{"formula": "Pt2NiPdGe2Si2", "sg": "Pm", "xc": "DFT (PBEsol)", "density of states within about 0.2 eV of the Fermi level [states/eV per atom]": 0.293}
{"formula": "HfZrW2Mo2", "sg": "Imm2", "xc": "TPSS", "density of states within about 0.2 eV of the Fermi level [states/eV per atom]": 0.483}
{"formula": "TiVI6", "sg": "P-31m", "case": "uniaxial strain ε = +1% along [0001]", "xc": "DFT-LDA", "density of states within about 0.2 eV of the Fermi level [states/eV per atom]": 0.733, "spin polarisation near the Fermi level [%]": 65.60, "largest spin moment on one atom [μB]": 2.013}
{"formula": "HfTiSe4", "case": "nanosheet, +4% uniaxial strain along the shortest lattice vector", "xc": "PW91+SOC", "remark": "doubtful", "density of states within about 0.2 eV of the Fermi level [states/eV per atom]": 0.107}
{"formula": "TaNbMoSi6", "sg": "P2", "case": "+2% axial strain along [001] at fixed cross-section", "xc": "DFT (PBEsol)", "density of states within about 0.2 eV of the Fermi level [states/eV per atom]": 0.304, "energy relative to the unstrained cell [meV/atom]": 6.062, "uniaxial stress, positive in tension [GPa]": 6.992}
{"formula": "Cr3C2N", "sg": "P-62m", "case": "(0001) in-plane biaxial strain of +1.6%", "xc": "DFT (PBE)", "remark": "doubtful", "density of states within about 0.2 eV of the Fermi level [states/eV per atom]": 0.404, "energy relative to the unstrained cell [meV/atom]": 8.679, "mean in-plane stress, positive in tension [GPa]": 10.97}
{"formula": "GaNbZr2H6", "sg": "Amm2", "case": "at 1.5 GPa", "xc": "rVV10", "density of states within about 0.2 eV of the Fermi level [states/eV per atom]": 0.373}
{"formula": "MnZnO2", "sg": "P3m1", "xc": "DFT (PBE)", "density of states within about 0.2 eV of the Fermi level [states/eV per atom]": 0.093, "spin polarisation near the Fermi level [%]": 78.25, "largest spin moment on one atom [μB]": 4.506}
{"formula": "Pt3NiAl4", "sg": "R3", "xc": "DFT (PBE)", "density of states within about 0.2 eV of the Fermi level [states/eV per atom]": 0.191}
{"formula": "L12 TiAl3", "sg": "Pm-3m", "xc": "r2SCAN meta-GGA", "density of states within about 0.2 eV of the Fermi level [states/eV per atom]": 0.550, "mean Fermi velocity [10⁵ m/s]": 5.427, "shear modulus (Hill average) [GPa]": 79.18, "Young's modulus (Hill average) [GPa]": 193.7, "elastic constant C11 [GPa]": 206.8, "elastic constant C12 [GPa]": 71.33, "observed": "TiAl3 (tI8, I4/mmm): shear modulus = 93 GPa (polycrystal, average of single-crystal constants); TiAl3 (I4/mmm): Young's modulus = 215 GPa"}
{"formula": "γ′-TaCo3", "xc": "PW91", "density of states within about 0.2 eV of the Fermi level [states/eV per atom]": 0.905, "mean Fermi velocity [10⁵ m/s]": 2.661}
{"formula": "AlIn3N2As2", "sg": "Pm", "case": "uniaxial strain ε = -1.5% along [100]", "xc": "SCAN", "density of states within about 0.2 eV of the Fermi level [states/eV per atom]": 0.105}
{"formula": "CoZnTe2", "sg": "P-3m1", "case": "+1.5% axial strain along [11-20] at fixed cross-section", "xc": "rSCAN", "density of states within about 0.2 eV of the Fermi level [states/eV per atom]": 0.723, "mean Fermi velocity [10⁵ m/s]": 4.146}
{"formula": "alpha-Sn", "sg": "Fd-3m", "case": "-1% biaxial strain in the (111) plane", "xc": "DFT (PBEsol)", "density of states within about 0.2 eV of the Fermi level [states/eV per atom]": 0.046}
{"formula": "TiCr3Al2C2", "sg": "P3m1", "case": "+1.12% shear, axes [1-100] and [11-20]", "xc": "DFT (PBEsol)", "density of states within about 0.2 eV of the Fermi level [states/eV per atom]": 0.596, "energy relative to the unstrained cell [meV/atom]": 0.623, "shear stress [GPa]": 1.555}
{"formula": "VW2S5Se", "case": "nanosheet, lattice parameters set to NbW2S5Se values", "xc": "DFT (PBE)", "density of states within about 0.2 eV of the Fermi level [states/eV per atom]": 0.343, "spin polarisation near the Fermi level [%]": -0.07, "largest spin moment on one atom [μB]": 0.337}
{"formula": "TaWN2", "sg": "Imm2", "case": "(001) in-plane biaxial strain of +1.5%", "xc": "DFT-LDA", "density of states within about 0.2 eV of the Fermi level [states/eV per atom]": 0.364, "mean Fermi velocity [10⁵ m/s]": 5.265}
{"formula": "Hf2ZrWC4", "sg": "C2/m", "xc": "DFT-LDA", "density of states within about 0.2 eV of the Fermi level [states/eV per atom]": 0.302}
{"formula": "GaAlO3", "sg": "Pm-3m", "xc": "DFT (PBEsol)", "density of states within about 0.2 eV of the Fermi level [states/eV per atom]": 0.409, "shear modulus (Hill average) [GPa]": 71.96, "Young's modulus (Hill average) [GPa]": 191.0, "elastic constant C11 [GPa]": 294.9, "elastic constant C12 [GPa]": 128.7, "elastic constant C44 [GPa]": 65.37}
{"formula": "LaIr3Si2", "sg": "P6/mmm", "xc": "DFT (PBEsol)", "density of states within about 0.2 eV of the Fermi level [states/eV per atom]": 0.315}
{"formula": "WSnS4", "sg": "P3m1", "xc": "r2SCAN meta-GGA", "density of states within about 0.2 eV of the Fermi level [states/eV per atom]": 0.219}
{"formula": "CoCuSi2", "sg": "Pmc21", "case": "+1% biaxial strain in the (001) plane", "xc": "WC", "density of states within about 0.2 eV of the Fermi level [states/eV per atom]": 0.313}
{"formula": "Ba2TiVO6", "sg": "P4/mmm", "xc": "r2SCAN meta-GGA", "density of states within about 0.2 eV of the Fermi level [states/eV per atom]": 0.195, "spin polarisation near the Fermi level [%]": 99.98, "largest spin moment on one atom [μB]": 1.027}
{"formula": "Zr2TiPdSi4", "sg": "Pm", "case": "(010) in-plane biaxial strain of +2.4%", "xc": "SCAN", "density of states within about 0.2 eV of the Fermi level [states/eV per atom]": 0.514}
{"formula": "fcc Ni", "xc": "rSCAN", "density of states within about 0.2 eV of the Fermi level [states/eV per atom]": 1.288, "mean Fermi velocity [10⁵ m/s]": 3.418, "spin polarisation near the Fermi level [%]": -77.62, "largest spin moment on one atom [μB]": 0.733, "observed": "ordered moment = 0.62 μB (for Ni, neutron scattering)"}
{"formula": "Hf3TiN4", "sg": "R-3m", "case": "+1% biaxial strain in the (0001) plane", "xc": "DFT (PBEsol)", "density of states within about 0.2 eV of the Fermi level [states/eV per atom]": 0.317, "energy relative to the unstrained cell [meV/atom]": 3.186, "mean in-plane stress, positive in tension [GPa]": 4.685}
{"formula": "ZrSeTe", "case": "nanosheet, uniaxial strain of -1% in the sheet plane, transverse to the shortest primitive vector", "xc": "DFT-LDA", "density of states within about 0.2 eV of the Fermi level [states/eV per atom]": 0.300, "energy relative to the unstrained cell [meV/atom]": 0.443, "uniaxial stress, positive in tension [N/m]": -0.377}
{"formula": "Ta3NbC4", "sg": "C2/m", "case": "-0.5% uniaxial strain along [001]", "xc": "r2SCAN meta-GGA", "density of states within about 0.2 eV of the Fermi level [states/eV per atom]": 0.322, "energy relative to the unstrained cell [meV/atom]": 0.450, "uniaxial stress, positive in tension [GPa]": -2.565}
{"formula": "CuBr2", "sg": "C2/m", "case": "under an applied pressure of 3 GPa", "xc": "DFT (PBE)", "density of states within about 0.2 eV of the Fermi level [states/eV per atom]": 0.829, "mean Fermi velocity [10⁵ m/s]": 3.044}
{"formula": "Fe7Co", "sg": "Cmmm", "xc": "DFT (PBE)", "density of states within about 0.2 eV of the Fermi level [states/eV per atom]": 0.861, "spin polarisation near the Fermi level [%]": 30.55, "largest spin moment on one atom [μB]": 2.372}
{"formula": "HfWN2", "sg": "P-6m2", "xc": "revPBE", "density of states within about 0.2 eV of the Fermi level [states/eV per atom]": 0.283}
{"formula": "YGa2InN4", "sg": "I-4m2", "case": "lattice parameters set to YSc2InN4 values", "xc": "DFT-LDA", "remark": "doubtful", "density of states within about 0.2 eV of the Fermi level [states/eV per atom]": 0.046}